Al4NbY (F-43m) was studied in MACE-MPA-0 (machine-learned potential) (remark: without LO-TO splitting), where its highest zone-center phonon equals 427 cm⁻¹. Within HSE06 hybrid DFT, YAu2In (Fm-3m) (on the lattice of ZrAu2In) (remark: without LO-TO splitting) is found to have a highest zone-center phonon of 181 cm⁻¹. Within DFT (PBEsol), InLiCs2Cl6 (P-3m1) (remark: without LO-TO splitting) is found to have a highest zone-center phonon of 341 cm⁻¹. In the lab, InLiCs2Cl6 (R-3m) shows a highest zone-centre phonon of 321 cm⁻¹ (powder, Raman). Within EAM (force field), Al3AgTi2 (Cmmm) ((010) biaxial strain, ε_∥ = +1.5%, ε_⊥ = 0) (remark: doubtful: it relaxed to a cell whose proportions differ from the given one's by over 8%; without LO-TO splitting) is found to have a highest zone-center phonon of 257 cm⁻¹. Al3InN3Sb (P3m1) was studied in rVV10 (remark: without LO-TO splitting), where its highest zone-center phonon equals 719 cm⁻¹. Au5Nb (Cmmm) was studied in DFT (PBEsol) (remark: without LO-TO splitting), where its highest zone-center phonon equals 170 cm⁻¹. Within r2SCAN meta-GGA, ZrMg2O4 (Imma) (remark: without LO-TO splitting) is found to have a highest zone-center phonon of 673 cm⁻¹. SiGe7 (P-4m2) (at 2 GPa) was studied in PET-MAD-S 1.6 (machine-learned potential) (remark: without LO-TO splitting), where its highest zone-center phonon equals 396 cm⁻¹.